Within LDA, AuPdIn (P6_3/mmc) (remark: doubtful: it includes the strain energy of another functional's geometry) is found to have a formation energy of -0.36 eV per atom.
Within MACE-MPA-0 (machine-learned potential), W3MoC4 (Amm2) (+2.25% uniaxial strain along [100]) is found to have a volume of 10.4 Å³ per atom.
EuSnN2 (P3m1) (-3% biaxial strain in the (10-10) plane) was studied in GGA-PBE, where its density of states within about 0.2 eV of the Fermi level equals 1.089 states/eV per atom, its mean Fermi velocity equals 0.922 10⁵ m/s, its spin polarisation near the Fermi level equals 85.52 %, its largest spin moment on one atom equals 6.313 μB, its energy relative to the unstrained cell equals 10.55 meV/atom and its mean in-plane stress, positive in tension equals -3.031 GPa.
Within GGA-PBEsol, CoRu3GeSi3 (Pm) (on the lattice of CoPt3GeSi3) is found to have a mean distance to the nearest neighbour of 2.406 Å and a mean distance from the Ru site to its 10 nearest neighbours of 2.640 Å.
Within LDA, Bi2Te3 (R-3m) (-2.25% biaxial strain in the (0001) plane) is found to have a calculated band gap of 0.30 eV. Measurements on unstrained Bi2Te3 (R-3m) find a band gap of 0.15 eV (0 K).
MgRh6P4 (P-6m2) (-1% biaxial strain in the (0001) plane) was studied in r²SCAN, where its lattice constant a equals 6.956 Å, its lattice constant c equals 3.576 Å, its density equals 8.484 g/cm³, its mean distance to the nearest neighbour equals 2.383 Å, its shortest distance from Mg to its first shell of neighbours equals 2.870 Å and its longest distance from Mg to its first shell of neighbours equals 2.930 Å. Experimentally, unstrained MgRh6P4 (P-6m2) has a = 7.029, c = 3.519 Å (diffraction).
Within GGA-PBEsol, YNi2Si2 (I4/mmm) (+2.25% biaxial strain in the (001) plane) is found to have a density of states within about 0.2 eV of the Fermi level of 0.564 states/eV per atom, an energy relative to the unstrained cell of 10.06 meV/atom and a mean in-plane stress, positive in tension of 4.785 GPa.
InGaAsSb (Pmm2) was studied in GGA-PBE, where its lowest optical phonon at the zone centre (negative if imaginary) equals 49.50 cm⁻¹.
ZrMoRu2N2 (P4mm) (at 2 GPa) was studied in MACE-MPA-0 (machine-learned potential) (remark: doubtful: it relaxed to a cell whose proportions differ from the given one's by over 8%), where its volume equals 12.8 Å³ per atom.
RbAgCrO3 (Pnma) was studied in PBE+U, where its lattice constant a equals 8.468 Å, its lattice constant b equals 4.060 Å and its lattice constant c equals 11.09 Å.
Re3Co3Pt2 (Amm2) was studied in GGA-PBEsol, where its formation energy equals -0.05 eV per atom.
Pd2SnGe (Pmn2_1) was studied in r²SCAN, where its density of states within about 0.2 eV of the Fermi level equals 0.234 states/eV per atom.